Simulation summary

- beta-NaFeO2-type lithium indium diselenide: HSE06@PBE theoretical band-gap energy 2.5 eV; vs observed: band gap = 2.83 eV (300 K, UV-vis-NIR transmission)
- Y2Sc2AlInN6 in Cm: PBE0 theoretical band-gap energy 2.5 eV
- ReVS3Te in Pmn21, sheet, 1 layer: PBE+D3(BJ) theoretical band-gap energy 0.9 eV
- rhombohedral Ga1 In1 S3 in R32, no. 155, (10-10) slab, 7.4 Å film: HSE06@PBE theoretical band-gap energy 2.2 eV; vs observed: bulk Ga1 In1 S3 (P61): band gap = 2.73 eV (imaging spectroscopic ellipsometry)
- rhombohedral Be3 S2 Te2 Zn1 in R3m, no. 160, (11-20) slab, 7.7 Å film: HSE06 theoretical band-gap energy 3.0 eV
- orthorhombic Au1 Cu1 Sn2 in Pnnm, no. 58, (0 1 0) slab, 14.6 Å film: rev-vdW-DF2 theoretical band-gap energy 0.0 eV
- monoclinic Ge1 O6 Si2 in C2, no. 5: rSCAN theoretical band-gap energy 5.4 eV
- orthorhombic As2 K2 Ni1 in Cmcm, no. 63, (1 0 0) slab, 9.6 Å film: PBE theoretical band-gap energy 0.0 eV
- monoclinic hafnium oxide, (0 0 1) slab, 10.3 Å film: HSE06@PBE theoretical band-gap energy 5.6 eV; vs observed: bulk HfO2 (monoclinic, P21/c): band gap = 5.7 eV
- zinc-blende Si<sub>0.5</sub>Ge<sub>0.5</sub>, (1 1 0) slab, 15.7 Å film, hydrogen-capped: PBEsol theoretical band-gap energy 0.8 eV; vs observed: Si0.5Ge0.5 (alloy, amorphous): optical gap = 1.43 eV (film, hydrogenated a-Si,Ge:H, about 50 at.% Ge, magnetron sputtered, Tauc plot)
- Ta2NbAl9 in C2/m, (100) surface, 20.4 Å film: LDA theoretical band-gap energy 0.0 eV
- tetragonal ordered Sc<sub>0.5</sub>Al<sub>0.5</sub>N in P4/mmm, no. 123, (1 1 0) slab, 8.6 Å film: PBEsol theoretical band-gap energy 1.3 eV
- monoclinic Al1 Cu5 in C2/m, no. 12, (1 0 0) slab, 12.7 Å film: PBE theoretical band-gap energy 0.0 eV
- cubic Cd (cadmium) in Fm-3m, no. 225, (0 0 1) slab, 11.3 Å film: revPBE+D3(BJ) theoretical band-gap energy 0.0 eV; vs observed: bulk Cd (P63/mmc): band gap = 0 eV (a metal, no gap)
- monoclinic La1 O8 Ta2 Y1 in C2, no. 5: HSE06@PBE theoretical band-gap energy 6.0 eV
- trigonal SnO<sub>2</sub> (tin dioxide) in P3<sub>1</sub>21, no. 152, (0001) slab, 8.3 Å film: PBEsol theoretical band-gap energy 1.7 eV; vs observed: SnO2 (phase not stated): band gap = 3.5 eV (approximate value, undoped n-type)